First-principles data

r2SCAN meta-GGA predicts that a neutral ruthenium antisite on the manganese site in MnRu2As (Fm-3m) (supercell size: 32 atoms) has an electronic DOS in a window of about ±0.4 eV centered on the Fermi energy of 0.553 states/eV per atom, a spin polarization near the Fermi level of 76.34 %, a M_tot per cell of 28.82 Bohr magnetons and a largest single-site spin moment (m_max) of 3.718 Bohr magnetons.
DFT (PBEsol) predicts that V5GaGe2 (I4/mcm) has a theoretical Eg of 0.00 eV.
v2-sregTM predicts that the (001) face of CaAg4P2 (P42/mnm) (film thickness 4.1 Å) has an E_vac − E_CBM of 3.94 eV.
r2SCAN meta-GGA predicts that Ga4Si2TeSe (I-4) has an electron effective mass of 0.18 m_0.
r2SCAN meta-GGA gives VSb3Se8 (R-3m) an electronic DOS in a window of about ±0.4 eV centered on the Fermi energy of 0.302 states/eV per atom, a spin polarization near the Fermi level of 10.22 % and a largest single-site spin moment (m_max) of 1.828 Bohr magnetons.
HSE06 hybrid DFT predicts that a neutral missing barium atom in BaPdTe (P63/mmc) (supercell size: 24 atoms) has a theoretical largest energy gap near the Fermi level of 0.584 eV and a theoretical energy gap between occupied and unoccupied states of 0.000 eV.
DFT (PBEsol) predicts that chlorine on the oxygen site (4-fold site) in BaCaCuBiO5 (P4mm) (1 in every 20 substituted) (remark: doubtful) has a substitutional energy of 1.63 eV.
PBEsol+DMFT gives MgV2O2F6 (C2) a largest long-lived d-shell local moment in the paramagnetic state of 1.009 Bohr magnetons and a largest equal-time local magnetic moment of any d shell of 1.534 Bohr magnetons.
MS-B86bl predicts that RuFeP2 (Pmc21) has a theoretical Eg of 0.00 eV.
SOGGA predicts that the (100) face of Ti4CrGa3 (I4/mmm) (film thickness 10.7 Å) has a WF of 4.43 eV.
HSE06 hybrid DFT gives sulfur on the iodine site (site 2 of 2) in Na5BrI4 (I4/mmm) (1 in every 12 substituted) a theoretical largest energy gap near the Fermi level of 2.930 eV, a theoretical energy gap between occupied and unoccupied states of 1.609 eV, a M_tot per cell of 1 Bohr magnetons and a largest single-site spin moment (m_max) of 0.768 Bohr magnetons.
r2SCAN meta-GGA gives a sheet of HfPt3S8 (C2/m) (1-layer) a hole effective mass mh* harmonically averaged over directions of 1.093 m_0.
r2SCAN meta-GGA predicts that the (001) face of Y6Ru5Ag (Immm) (film thickness 21.5 Å) has an electronic DOS in a window of about ±0.2 eV centered on the Fermi energy of 0.622 states/eV per atom.
HSE06 hybrid DFT predicts that InAlP2 (Cm) has a theoretical Eg of 2.23 eV. In the lab, Al0.5In0.5P (alloy, F-43m) shows a smallest direct gap of 2.69 eV (film, 5 K).
GAM gives Hf8InGaAl2N4 (Imm2) (remark: doubtful: it includes the strain energy of another functional's geometry) a heat of formation of -0.71 eV/atom.
r2SCAN meta-GGA gives silver on the magnesium site in CaMgTi2O6 (R3) (1 in every 4 substituted) a unit-cell parameter a of 5.200 Å, a c lattice constant of 14.49 Å, a ⟨dNN⟩ (dopant site, 6-fold coordination) of 2.255 Å and a relative change in mean atomic volume of 2.154 %.
HSE06 hybrid DFT gives the (110) face of Cs2Rh2NiS4 (Fmmm) (film thickness 5.1 Å) a largest single-site spin moment (m_max) of 0.957 Bohr magnetons.
HSE06 hybrid DFT gives phosphorus on the sulfur site in MgCd3STe3 (P3m1) (1 in every 4 substituted) a theoretical largest energy gap near the Fermi level of 1.702 eV and a theoretical energy gap between occupied and unoccupied states of 0.000 eV.
HSE06 hybrid DFT gives zinc on the zirconium site in Co2ZrSi2 (I4/mmm) (1 in every 5 substituted) an electronic DOS in a window of about ±0.4 eV centered on the Fermi energy of 0.276 states/eV per atom.
r2SCAN meta-GGA gives Sc substituting for Hf in Hf2V3Fe (R-3m) (1 in 8) an electronic DOS in a window of about ±0.4 eV centered on the Fermi energy of 1.080 states/eV per atom.
SG4 predicts that Ag2ZnZrSe4 (Fmm2) has a cell volume per atom of 25.5 Å3/atom.
r2SCAN meta-GGA predicts that Hf substituting for Zr in ZrCuGa (F-43m) (1 in 8) has a substitutional energy of 0.25 eV.
r²SCAN+SOC gives the (010) surface of Ir5Pt (Cmmm) (17.3 Å film) a theoretical Eg of 0.00 eV.
r2SCAN meta-GGA predicts that the (100) surface of ScTiIr (Pnma) (9.7 Å film) has a mean distance to the closest neighbouring atom of 2.588 Å, a vertical distance between the film's topmost and bottommost nuclei of 9.071 Å and a minimum nearest-neighbour distance of 2.398 Å.